cubic Zr4BN3 (#221); r²SCAN; elongation of the Wulff shape: 1; particle flatness (Wulff model): 1; Wulff area fraction of the main facet family: 100 %; ⟨γ⟩_Wulff: 1.56 J/m2; E_form (5 nm NP): -1.482 eV/atom; Wadell sphericity of the Wulff polyhedron: 0.81
tetragonal ScAg2Sn (#123); r²SCAN; shear elastic modulus: 35 GPa; modulus of elasticity: 93 GPa
9R-BaMnO3 (#166); HSE; largest atom-resolved magnetic moment: 2.58 Bohr magnetons; saturation magnetisation μ_0M_s: 0.00 T; E(lowest non-FM order) − E(FM): -72 meV per magnetic atom [lab value: BaMnO3 (hexagonal, P63/mmc): ordered moment 3 μB (for Mn, 1.8 K)]
hexagonal HgMoN2(10-10) surface (#194); r2SCAN+rVV10 (remark: perhaps lowered by a distortion); E_surf: 1.98 J/m2
orthorhombic Ag2PbSe2S (#36); HSE (remark: without spin-orbit coupling); theoretical energy band gap: 0.08 eV
MnRh6In5 (Cmmm); r²SCAN; average energy of a set of vacancies: 1.01 eV
orthorhombic BiInSe3 (#36); rev-vdW-DF2; net spin moment: 0.00 μB/atom
tetragonal Fe8Co(1 1 0) surface (#139); RPBE; O adsorption energy (RPBE): -0.688 eV
tetragonal Sc2PdAg(1 0 3) surface (#123); r²SCAN; E_surf: 1.31 J/m2
orthorhombic Y3CdN (#74); r²SCAN; average volume per atom: 22.3 Å³/atom
tetragonal Ga4GeSb2Te (#82); HSE; theoretical energy band gap: 1.00 eV
tetragonal BaTa4O6(1 0 0) surface (#123); r²SCAN; E_surf: 1.55 J/m2
Mg3CdTe4 (P-43m); r2SCAN+rVV10; theoretical density: 4.29 g/cm3; ΔE vs. competing phases: 2 meV per atom; E_coh: 3.00 eV/atom
trigonal CaZn2F6 (#162), ion: Mn2+, site: Ca; a hybrid's calculation of manganese's light (HSE06 ΔSCF on r2SCAN+U's structure, scaled to measurement); luminescence energy of divalent manganese: 2.402 eV
tetragonal HgBeS2 (#122); HSE06+D3; net spin moment: 0.00 μB/atom
orthorhombic TaRuB (#51); r²SCAN; average volume per atom: 12.1 Å³/atom